formula & space group & case & method & remark & result & observed \\
\hline
Sr$_2$LaTaO$_6$ (strontium lanthanum tantalum oxide) & P2$_1$/c & neutral oxygen vacancy (site 1 of 3), 40-atom cell & r2SCAN & - & theoretical widest gap near the Fermi level 3.318 eV; theoretical gap between filled and empty levels 0.904 eV & - \\
monoclinic InVO$_4$ & C2/m & sulfur replacing oxygen (site 1 of 5), 1 in 32 & B3PW91 & - & theoretical widest gap near the Fermi level 4.743 eV; theoretical gap between filled and empty levels 4.743 eV & - \\
Cd5ZnSe3Te3 & P3m1 & Bi substituting for Te (site 2 of 3), 1 in 9 & HSE06 & doubtful: a missing or small moment may come from starting with too little spin, or none & theoretical widest gap near the Fermi level 0.787 eV; theoretical gap between filled and empty levels 0.000 eV; net spin moment of the cell 0.000 μB; largest spin moment on one atom 0.000 μB & - \\
Ga6PAs5 & Pm & Te substituting for As (site 3 of 5), 1 in 10 & HSE06 & - & theoretical widest gap near the Fermi level 1.259 eV; theoretical gap between filled and empty levels 0.000 eV & - \\
B-V2O5 & C2/c & Rh substituting for V, 25% Rh & optB86b-vdW & - & theoretical widest gap near the Fermi level 0.914 eV; theoretical gap between filled and empty levels 0.000 eV & undoped V2O5 (Pmmn): band gap 2.1 eV \\
ordered Ge$_{0.75}$Si$_{0.25}$ & C2 & neutral silicon on the germanium site (site 5 of 5), 24-atom cell & AM05 & - & theoretical widest gap near the Fermi level 0.614 eV; theoretical gap between filled and empty levels 0.614 eV & - \\
GaF3 & R-3c & - & CAM-B3LYP & - & theoretical widest gap near the Fermi level 10.99 eV; theoretical gap between filled and empty levels 10.99 eV & band gap 9.6 eV (rhombohedral) \\
monoclinic NiWO$_4$ & - & hydrogen replacing oxygen (next to 1 Ni and 2 W), 12.5% H & HSE06 & not the ground state & theoretical widest gap near the Fermi level 2.333 eV; theoretical gap between filled and empty levels 0.770 eV; net spin moment of the cell 3 μB; largest spin moment on one atom 1.692 μB & NiWO4 (P2/c): optical gap 3.0 eV (from a Tauc plot that assumes an indirect gap, at room temperature, by optical absorption, on a platelet of compacted powder) \\
BaLa$_2$ZnO$_5$ (barium lanthanum zinc oxide) & I4/mcm & - & LDA & - & theoretical widest gap near the Fermi level 3.079 eV; theoretical gap between filled and empty levels 3.079 eV & optical gap 4.7 eV (roughly, from a Tauc plot for an indirect gap, at an unstated temperature, by diffuse reflectance, on a powder) \\
BeAs2 & C2/c & - & HSE06 & - & theoretical widest gap near the Fermi level 1.040 eV; theoretical gap between filled and empty levels 1.040 eV & - \\
H4MnPO5F & P-1 & - & r2SCANh & - & theoretical widest gap near the Fermi level 4.490 eV; theoretical gap between filled and empty levels 4.490 eV; largest spin moment on one atom 4.619 μB & - \\
LaLuCu$_2$O$_2$Se$_2$ & P4mm & phosphorus replacing selenium (site 2 of 2), 1 in 8 & HSE06 & - & theoretical widest gap near the Fermi level 1.805 eV; theoretical gap between filled and empty levels 0.000 eV & - \\
CdZn3S2Te2 & R3m & - & HSE06 & - & theoretical widest gap near the Fermi level 0.699 eV; theoretical gap between filled and empty levels 0.699 eV & - \\
Bi$_2$Si$_3$O$_9$ & P6$_3$/m & lithium replacing bismuth, 1 in 4 & PBE0 & - & theoretical widest gap near the Fermi level 2.863 eV; theoretical gap between filled and empty levels 2.609 eV & - \\
tetragonal SrTiO3 & I4/mcm & Zn substituting for Ti, 1 in 8 & DD-PBE0 & - & theoretical widest gap near the Fermi level 2.933 eV; theoretical gap between filled and empty levels 0.000 eV & undoped SrTiO3 (perovskite, I4/mcm): band gap 3.26 eV (single crystal, 3 K, optical absorption) \\
ramsdellite TiO$_2$ & Pnma & - & DSH & - & theoretical widest gap near the Fermi level 5.169 eV; theoretical gap between filled and empty levels 5.169 eV & TiO2 (phase not stated): band gap 3.05 eV (at T above 800 K) \\